compound	space group	system	experiment	theory	remark	result
As1 Co1 S1	Pmn21, orthorhombic	+3.6% shear strain between [010] and [001]	-	PBEsol	without LO-TO splitting	highest zone-center phonon 413 cm⁻¹
Al1 Cu1 Mg1 Pt1	F-43m, cubic	-	-	PET-OMat-S (machine-learned potential)	-	volume 15 Å³ per atom
Ag2 Cr1 S4 Ti1	P2/m, monoclinic	-	-	mBEEF	doubtful	formation energy -0.8 eV per atom
Cu1 Ti2 W1	Fm-3m, cubic	-	-	r²SCAN+rVV10	-	volume 15 Å³ per atom
CdAlPSe	R3m	-	-	BEEF-vdW	-	formation energy -0.6 eV per atom
F5 Fr2 Rh1	P4/mmm, tetragonal	-3% biaxial strain in the (001) plane, other dimensions held	-	r²SCAN	-	magnetic moment 0.0 μB per atom
Ge1 S1 Se1	Cc, monoclinic	-	-	PBEsol+D3(BJ)	-	theoretical band gap 2.1 eV
Rb4SeTe	P4/mmm	-	-	PBEsol	-	volume 46 Å³ per atom
Ag1 Ga1 S1 Se2 Zn1	P1, triclinic	-	-	PET-OMat-S (machine-learned potential)	without LO-TO splitting	highest zone-center phonon 344 cm⁻¹
ZrVAg	P4/nmm	at 2.5 GPa	-	PBEsol	-	density of states within about 0.2 eV of the Fermi level 0.788 states/eV per atom
Br5 F1 Pt1 Tl2	I4mm, tetragonal	-	-	HSE06	-	theoretical smallest direct gap 2.319 eV
Pt3Au6ZnHg2	Cmm2	-	-	r²SCAN	-	theoretical band gap 0.0 eV
RuAl7	Cmmm	-	-	r²SCAN	-	elastic Debye temperature 460.5 K
β-cristobalite-type GeO2	I-42d	-	GeO2 (P42/mnm): volume 9.21 Å³/atom (diffraction)	PET-OMAD-S (machine-learned potential)	-	volume 16 Å³ per atom
ordered Mg0.5Hg0.5Se	I-42d, tetragonal	-	-	HSE06	-	lattice constant a 6.045 Å; lattice constant c 12.19 Å; density 5.709 g/cm³; mean distance to the nearest neighbour 2.602 Å; shortest distance from Se to its first shell of neighbours 2.578 Å; longest distance from Se to its first shell of neighbours 2.674 Å
Li2AlBS4	I-4	-	-	HSE06	-	lowest optical phonon at the zone centre (negative if imaginary) 146.1 cm⁻¹
ordered Cd0.8Hg0.2O	I4/m, tetragonal	-	-	r²SCAN	-	lattice constant a 7.516 Å; lattice constant c 4.709 Å; density 9.117 g/cm³; mean distance to the nearest neighbour 2.327 Å
Ti2BN	Cmcm	-	-	r²SCAN	-	lattice constant a 3.138 Å; lattice constant b 17.10 Å; lattice constant c 3.008 Å; density 4.959 g/cm³; mean distance to the nearest neighbour 1.954 Å; shortest distance from Ti to its first shell of neighbours 2.002 Å
Ga1 P1 S1 Se3	P1, triclinic	-	-	PBEsol	-	formation energy -0.3 eV per atom
Rb2Na2ThO4	C2/m	-	-	PBEsol	-	volume 19 Å³ per atom
ordered In0.25Ga0.75Sb	P3m1, trigonal	-	-	PBEsol	-	lowest optical phonon at the zone centre (negative if imaginary) 29.09 cm⁻¹; mean lattice thermal conductivity at 300 K 10.33 W/(m K); lattice thermal conductivity across the c axis at 300 K 11.37 W/(m K); mean lattice thermal conductivity at 300 K with a single isotope of each element 10.46 W/(m K)
Au1 Cu2 La1	P4/mmm, tetragonal	on the lattice of LaPd2Au	-	r²SCAN	-	density of states within about 0.2 eV of the Fermi level 0.574 states/eV per atom; mean Fermi velocity 5.037 10⁵ m/s
Au1 In1 Ni2	I-4m2, tetragonal	-	-	BEEF-vdW	-	formation energy 0.0 eV per atom
Ac1 Br2 I1	Cmcm, orthorhombic	+3% uniaxial strain along [010], other dimensions held	-	PBEsol	-	energy relative to the unstrained cell 3.389 meV/atom; uniaxial stress, positive in tension 0.958 GPa